First-principles data

Q: What does PBEsol give for Mg3ZnO4 (Cmmm) (-2% biaxial strain in the (001) plane)?
A: The atomic volume is 9.2 Å³ per atom.

Task: estimate the PBE+U result for hexagonal Ba$_3$WV$_2$O$_9$ (#194).
Answer: atomic volume 14.0 Å³ per atom

Task: estimate the PBE+D3(BJ) result for trigonal HfTiTe$_4$ (#164).
Answer: atomic volume 26.9 Å³ per atom

Task: estimate the PBEsol result for tetragonal La$_2$CdSiO$_6$ (#123).
Answer: atomic volume 12.5 Å³ per atom

Q: What does CHGNet 0.3.0 (machine-learned potential) give for HfNbV2O8 (P2/m)?
A: The atomic volume is 11.5 Å³ per atom.

Task: estimate the PET-OMat-S (machine-learned potential) result for rock-salt SnSe (Fm-3m).
Answer: atomic volume 27.8 Å³ per atom
When SnSe (Fm-3m) is measured, the volume is 27.27 Å³/atom (diffraction).

Q: What does PBEsol give for YSc4GaN6 (P4mm) (-2% uniaxial strain along [001])?
A: The atomic volume is 11.5 Å³ per atom.

Q: What does MACE-MPA-0 (machine-learned potential) give for ZrAl (P4/mmm) (+1.6% uniaxial strain along [001])?
A: The atomic volume is 19.4 Å³ per atom.

Task: estimate the rev-vdW-DF2 result for monoclinic HfPtS$_2$Te$_2$ (#6).
Answer: atomic volume 24.0 Å³ per atom

Q: What does PET-OMat-S+D3(BJ) (machine-learned potential) give for Ta2O5 (Cmmm) (-2.4% uniaxial strain along [001])?
A: The atomic volume is 13.7 Å³ per atom.
In experiments on unstrained Ta2O5 (Pmmm), the volume is 12.73 Å³/atom (diffraction).

Q: What does PBE+D3 give for rhombohedral gallium monophosphide (#166)?
A: The atomic volume is 21.0 Å³ per atom.
As measured, GaP (F-43m) has a volume of 20.24 Å³/atom (diffraction).

Q: What does MACE-MPA-0 (machine-learned potential) give for orthorhombic TiVO$_4$ (#30) (biaxially strained by -1.2% in the (100) plane)?
A: The atomic volume is 10.3 Å³ per atom.

Task: estimate the LDA result for rhombohedral YAsTeSe (#160).
Answer: atomic volume 25.8 Å³ per atom

Task: estimate the PW91 result for rhombohedral CdSnPSb (#160) (pressure: 6 GPa).
Answer: atomic volume 28.6 Å³ per atom

Task: estimate the PBE result for rhombohedral TiTaN$_2$ (#166).
Answer: atomic volume 10.2 Å³ per atom

Q: What does SevenNet-0 (machine-learned potential) give for orthorhombic hafnium titanate (#65)?
A: The atomic volume is 11.7 Å³ per atom.

Q: What does PBEsol give for rhombohedral LiSbTe$_2$ (#166)?
A: The atomic volume is 27.4 Å³ per atom.

Q: What does PBEsol give for tetragonal LaLuAl$_2$O$_6$ (#121) (biaxially strained by +1% in the (001) plane)?
A: The atomic volume is 10.4 Å³ per atom.

Q: What does PET-MAD-S 1.6 (machine-learned potential) give for CdZn3S2Te2 (Cmm2) (-1% biaxial strain in the (010) plane)?
A: The atomic volume is 25.0 Å³ per atom.

Q: What does PET-MAD-S 1.6 (machine-learned potential) give for monoclinic Hf$_2$Ta$_3$C$_5$ (#12) (uniaxial strain ε = -1% along [010])?
A: The atomic volume is 11.5 Å³ per atom.

Q: What does EAM (force field) give for Fe3Co5 (Pm) (remark: doubtful)?
A: The atomic volume is 11.3 Å³ per atom.

Task: estimate the optB88-vdW result for tetragonal Ba$_3$Sn$_2$O$_7$ (#139).
Answer: atomic volume 15.7 Å³ per atom

Q: What does vdW-DF-C09 give for rhombohedral Sb2Se3 (R-3m)?
A: The atomic volume is 27.0 Å³ per atom.
Measurements on Sb2Se3 (Pnma) find a volume of 26.92 Å³/atom (diffraction).

Task: estimate the PBE result for monoclinic zirconium(IV) silicate (#4).
Answer: atomic volume 10.3 Å³ per atom
Experiment gives ZrSiO4 (I41/amd) a volume of 10.90 Å³/atom (diffraction).

Q: What does PBE give for cubic Laves phase CaRh$_2$ (pressure: 2.5 GPa)?
A: The atomic volume is 17.7 Å³ per atom.

Q: What does LDA give for tetragonal YInN$_2$ (#123) (pressure: 3 GPa)?
A: The atomic volume is 13.1 Å³ per atom.

Task: estimate the PBEsol result for rhombohedral Sn$_2$S$_3$Te (#166).
Answer: atomic volume 25.5 Å³ per atom

Task: estimate the SevenNet-0 (machine-learned potential) result for rhombohedral Fe$_3$Co$_2$Pd$_2$ (#160) (uniaxial strain ε = -3.6% along [0001]).
Answer: atomic volume 13.1 Å³ per atom

Task: estimate the PBE result for 2H-carborundum (#186) (biaxially strained by +1.5% in the (0001) plane).
Answer: atomic volume 10.8 Å³ per atom
In experiments on unstrained SiC (P63mc), the volume is 10.34 Å³/atom (diffraction).

Q: What does PBE give for Mg2Zn3O5 (R-3m) (+2% uniaxial strain along [11-20])?
A: The atomic volume is 10.1 Å³ per atom.

Task: estimate the PBEsol result for monoclinic Ge$_5$SiN$_8$ (#6) (biaxially strained by +2% in the (100) plane).
Answer: atomic volume 12.3 Å³ per atom

Q: What does SevenNet-0 (machine-learned potential) give for tetragonal TaNbO$_5$ (#107)?
A: The atomic volume is 19.5 Å³ per atom.